Simulation summary

## orthorhombic calcium nickel boride Ca5Ni14B10 [Fmmm, No. 69]
PBE results
net magnetization: 0.00 μB/atom

## tetragonal Ti-Ir-Cu compound Ti2IrCu [P4/mmm, No. 123]
optB86b-vdW results
density of states within about 0.2 eV of the Fermi energy: 0.907 states/eV per atom
⟨v_F⟩: 2.081 10⁵ m/s

## cubic tin sulfide SnS2 [Fd-3m, No. 227], (001)-plane biaxial strain: -0.5%
CHGNet 0.3.0 (machine-learned potential) results
strain energy E_s: 0.089 meV/atom
mean in-plane stress σ_∥ (positive = tensile): -0.123 GPa

## cubic barium titanium ruthenium oxide Ba2TiRuO6 [Fm-3m, No. 225], +4.5% [110]/[001] shear strain
PBE results
density of states within about 0.2 eV of the Fermi energy: 0.246 states/eV per atom
spin polarization near the Fermi level: -85.04 %
largest local magnetic moment (spin contribution): 1.346 μ_B
strain energy E_s: 8.200 meV/atom
τ_shear: 4.464 GPa

## trigonal lanthanum oxide La2O3 [P-3m1, No. 164], (10-10) plane strained biaxially by +2.4%, remaining dimensions unchanged
r2SCAN+D4 results
lowest optical phonon frequency at Γ (imaginary shown as negative): 95.34 cm-1

## Fe4CoO5 [I4/mmm], +4.5% shear strain between [110] and [001]
PBEsol results
remark: doubtful: the cells may differ in a second way, such as a distortion that only some of them made, so their differences needn't come from the stated change
density of states within about 0.2 eV of the Fermi energy: 0.557 states/eV per atom
spin polarization near the Fermi level: -94.81 %
largest local magnetic moment (spin contribution): 3.494 μ_B
strain energy E_s: -6.606 meV/atom
τ_shear: -0.586 GPa

## cuprite-type Ag2O, uniaxial [110] strain of +1.5%, laterally clamped
PET-MAD-S 1.6 (machine-learned potential) results
lowest optical phonon frequency at Γ (imaginary shown as negative): 41.36 cm-1

## orthorhombic tin oxide SnO [Pmn2_1, No. 31], +1% strain applied along the [001] axis
PBE+D3(BJ) results
cell parameter a: 3.346 Å
mass density: 5.999 g/cm3
average nearest-neighbor distance: 2.152 Å
minimum distance from O to its nearest neighbors: 2.152 Å
d_max from O to its first coordination shell: 2.166 Å
average Poisson strain: -0.210 %
observed: unstrained SnO (P4/nmm): density = 6.45 g/cm³ (given as specific gravity)

## tin hafnium sulfide SnHfS4, two-dimensional crystal
rSCAN results
E_vac − E_VBM: 6.91 eV

## tetragonal titanium niobium oxide TiNbO4 [P-4m2, No. 115]
MACE-MPA-0 (machine-learned potential) results
formation energy from the elements: -2.76 eV/atom

## rhombohedral copper indium tin oxide CuInSn2O6 [R3, No. 146]
MACE-MPA-0 (machine-learned potential) results
remark: without LO-TO splitting
highest optical phonon frequency at Γ: 565 cm-1

## MoReS2Te2, sheet, +1.2% uniaxial strain along a shortest lattice vector
PBEsol results
cell parameter a: 3.280 Å
unit-cell edge length b: 5.717 Å
average nearest-neighbor distance: 2.484 Å
thickness excluding van der Waals radii: 3.584 Å
minimum distance from Mo to its nearest neighbors: 2.397 Å
d_max from Mo to its first coordination shell: 2.466 Å

## rhombohedral Ag [R-3m, No. 166]
PET-OMAD-S (machine-learned potential) results
average volume per atom: 16.6 A^3/atom
observed: Ag (Fm-3m): volume = 17.06 Å³/atom (diffraction)

## rhombohedral Ti-Rh-Al compound TiRhAl2 [R-3m, No. 166]
SCAN results
remark: doubtful: it includes the strain energy of another functional's geometry
formation energy from the elements: -0.51 eV/atom

## hexagonal Hf-Ta-Mn compound HfTaMn4 [P6_3/mmc, No. 194]
PBE results
average volume per atom: 13.5 A^3/atom

## hexagonal La-Ag compound LaAg2 [P6/mmm, No. 191]
PBEsol results
lowest optical phonon frequency at Γ (imaginary shown as negative): 76.07 cm-1